DFT results

compound  space group  system  theory  remark  result  experiment
Sc14Hf14Ir19Pd2  P-1  middle pair  HSE03  doubtful: it includes the strain energy of another functional's geometry  interaction energy of the pair (negative for attraction) 0.063 eV  -
In5GaAsSb5  P3m1, no. 156  substitutional tellurium on the arsenic site (Te_As), sublattice concentration 1/4  r2SCAN+rVV10  doubtful  substitution energy 0.1 eV  -
barium copper tin sulfide  P3_121, no. 152  -  HSE06  -  calculated widest gap near the Fermi level 1.651 eV; calculated gap between filled and empty levels 1.651 eV  band gap 1.96 eV (powder, 295 K, diffuse reflectance)
ScAgGe (11-20)  P-6m2, no. 187  4.3-Å-thick slab  r²SCAN  -  work function 4.2 eV  -
Hg4SSe2Te  I-42m, no. 121  -  HSE06  -  calculated gap between filled and empty levels 0.000 eV  -
strontium thioaluminate  Cccm, no. 66  substitutional zinc on the aluminum site (Zn_Al), sublattice concentration 1/12  PBEsol  -  substitution energy 2.6 eV  -
CaZrV2O8  I-4m2, no. 119  substitutional tungsten on the vanadium site (W_V) (site 1 of 2), sublattice concentration 1/6  vdW-DF3-opt2  doubtful: it includes the strain energy of another functional's geometry  substitution energy 2.2 eV  -
Hg3ZnTe4  I-42m  -  HSE06  -  calculated smallest direct gap 0.412 eV; hole mass (harmonic mean over directions) 0.079 m_e  -
LaIrCoO6 (11-20)  P312, no. 149  10.1-Å-thick slab  r²SCAN  doubtful  ionization energy 6.0 eV  -
molybdenum  -  (001)-cut slab, ~8 Å thick, outermost Mo replaced by Fe  r²SCAN  -  net magnetic moment 0.4 μB/atom  -
Zr5Rh2Pt  Fmmm, no. 69  neutral boron interstitial defect (B_i), supercell size: 32 atoms  PBEsol  -  density of states within about 0.4 eV of the Fermi level 1.097 states/eV per atom  -
cubic barium zirconium oxide  -  substitutional chromium on the zirconium site (Cr_Zr), with 12.5% chromium  PBEsol+U  -  net spin moment of the cell 2 μB; largest spin moment on one atom 2.286 μB  -
Ca2PdIn8  P4/mmm, no. 123  -  HSE06  -  density of states within about 0.4 eV of the Fermi level 0.390 states/eV per atom; shear modulus (Hill average) 22.93 GPa; Young's modulus (Hill average) 59.24 GPa; elastic constant C11 73.53 GPa; elastic constant C12 31.65 GPa; elastic constant C13 35.57 GPa  -
In6N5As  Cm, no. 8  -  HSE06  -  calculated gap between filled and empty levels 0.026 eV  -
Hf3Sn2S2Se8  P-3m1  neutral Se vacancy (site 3 of 4), 45-atom cell, from the pure elements  PET-OMat-S+D3(BJ) (machine-learned potential)  -  formation energy 3.3 eV  -
CdIn15P8As6Sb2  P1, no. 1  -  r²SCAN  -  lattice constant a 8.486 Å; lattice constant b 8.567 Å; lattice constant c 14.28 Å  -
La2SiBr2  P-3m1  -  r2SCAN+D3(BJ)  -  lattice constant a 4.407 Å; lattice constant c 9.908 Å  -
ScTaRuIr  F-43m  neutral Ta vacancy, 32-atom cell  r2SCAN+SOC  -  density of states within about 0.4 eV of the Fermi level 0.623 states/eV per atom  -
RbAgO2 (100)  Cmcm, no. 63  4.6-Å-thick slab  r²SCAN  -  electron affinity 2.2 eV  -
SiSSe  C2/m, no. 12  substitutional arsenic on the sulfur site (As_S), with 6.25% arsenic  evGW@r2SCAN  -  calculated widest gap near the Fermi level 2.732 eV; calculated gap between filled and empty levels 2.732 eV  -
Sr2CaAu  Pnma  (001) surface, 10.7 Å film  MS-PBEl  doubtful: it includes the strain energy of another functional's geometry  surface energy 0.6 J/m2  -
BaLaNi2As2 (11-20)  P-3m1, no. 164  4.1-Å-thick slab  HSEsol  -  calculated band gap 0.0 eV  -
ScGaAl2O6 (10-10)  P-3m1, no. 164  10.9-Å-thick slab  r2SCAN+rVV10  doubtful: it includes the strain energy of another functional's geometry  surface energy 1.6 J/m2  -
Co3Ga4  R-3m, no. 166  -  r²SCAN  -  density of states within about 0.4 eV of the Fermi level 0.689 states/eV per atom  -
Y2PtSi3  P6/mmm, no. 191  substitutional zirconium on the yttrium site (Zr_Y) (next to 12 Si), sublattice concentration 1/8  HSE06  -  density of states within about 0.4 eV of the Fermi level 0.252 states/eV per atom  -
Mg5Cd3S8  P-4, no. 81  substitutional copper on the cadmium site (Cu_Cd) (site 1 of 2), sublattice concentration 1/6  r²SCAN  -  net spin moment of the cell 1 μB; largest spin moment on one atom 0.417 μB  -
VW4Si10  Fmmm, no. 69  -  HSE06  -  density of states within about 0.4 eV of the Fermi level 0.192 states/eV per atom  -
LiTiRhPb  F-43m, no. 216  -  HSE06  -  lattice constant a 6.322 Å; density 9.594 g/cm³; mean distance to the nearest neighbour 2.737 Å; mean distance from Ti to its 8 nearest neighbours 2.737 Å  -
güggenite (MgCu2O3)  -  substitutional sodium on the copper site (Na_Cu), with 25% sodium  BEEF-vdW  -  density of states within about 0.4 eV of the Fermi level 0.327 states/eV per atom  -
HfTi2Ge2  P4/mbm, no. 127  neutral carbon interstitial defect (C_i), 30-atom supercell, referenced to the pure elements  r²SCAN  -  formation energy 0.0 eV  -
Au3Ge2  P-1  (100) surface, 19.5 Å film  r²SCAN  -  work function 4.8 eV  -
SrLaTeSe (11-20)  R3m, no. 160  11.0-Å-thick slab  PBEsol  -  work function 2.5 eV  -